First-principles data

Q: What does r²SCAN give for SrEuGe₂ in Amm2?
A: The site magnetic moment (max.) is 6.87 Bohr magnetons, the magnetic polarization J is 0.76 T, the magnitude of the spin polarisation P at the Fermi energy is 58 % and the magnetic energy difference ΔE = E_other − E_FM (lowest-energy other order) is 10 meV per magnetic atom.

Task: estimate the r2SCAN+rVV10 result for Zn₂NiF₆ in P3̄1m.
Answer: site magnetic moment (max.) 1.73 Bohr magnetons, magnetic polarization J 0.00 T and magnetic energy difference ΔE = E_other − E_FM (lowest-energy other order) -2 meV per magnetic atom

Task: estimate the GGA-PBE result for fct FePt.
Answer: site magnetic moment (max.) 2.98 Bohr magnetons, magnetic polarization J 1.37 T, magnitude of the spin polarisation P at the Fermi energy 40 % and magnetic energy difference ΔE = E_other − E_FM (lowest-energy other order) 1 meV per magnetic atom
When it is measured, the ordered moment is 2.8 μB (for Fe, by neutron diffraction, on a bulk sample) and the net moment is 1.7 μB/atom.

Q: What does HSE give for KPdRhF₆ in Pmmm?
A: The site magnetic moment (max.) is 1.37 Bohr magnetons, the magnetic polarization J is 0.00 T and the magnetic energy difference ΔE = E_other − E_FM (lowest-energy other order) is -108 meV per magnetic atom.